DFT results

AuNi<sub>2</sub>W (P4/mmm) / DFT-PBEsol / formation enthalpy: 0.00 eV per atom
ordered Cs<sub>0.5</sub>Rb<sub>0.5</sub>LaO<sub>2</sub> (P-6m2), +1.5% isotropic strain within the (0001) plane / DFT-PBEsol / ε<sub>s</sub>: 21.5
Ir<sub>2</sub>GeSb (Pmc2<sub>1</sub>) / optB86b-vdW / formation enthalpy: -0.23 eV per atom
YAgOSe (P4/nmm), on the lattice of LaAgOSe / DFT-HSE06 / average distance from each atom to its closest neighbor: 2.558 Å / average nearest-neighbor distance at the 4-coordinate Y site: 2.295 Å
SiBiSe<sub>3</sub> (R-3) / r2SCAN+D3(BJ) / volume per atom: 27.3 A^3/atom
pyrophyllite dehydroxylate (Al<sub>2</sub>Si<sub>4</sub>O<sub>11</sub>), +0.75% isotropic strain within the (001) plane / rVV10 / strain energy: 1.251 meV per atom / mean in-plane normal stress in the tension-positive convention: 2.052 GPa
CaKBr<sub>3</sub> (R-3) / DFT-PBEsol / volume per atom: 35.2 A^3/atom
CdBaSe<sub>2</sub>O<sub>6</sub> (R-3) / DFT-HSE06 / volume per atom: 16.6 A^3/atom [experiment: CdBaSe2O6 (Pnma): volume 16.10 Å³/atom (273 K, diffraction)]
TlKS (P3m1) / HLE17 / theoretical E<sub>g</sub>^dir: 2.438 eV
CuRuY (Imma) / PET-OMat-S (machine-learned potential) / volume per atom: 17.2 A^3/atom
IrLaSi<sub>3</sub> (I4mm) / optB86b-vdW+U / volume per atom: 18.1 A^3/atom [experiment: volume 18.04 Å³/atom (diffraction)]
Ir5Pt (P4/mmm) / DFT-HSE06 (remark: doubtful: it includes the strain energy of another functional's geometry) / formation enthalpy: 0.04 eV per atom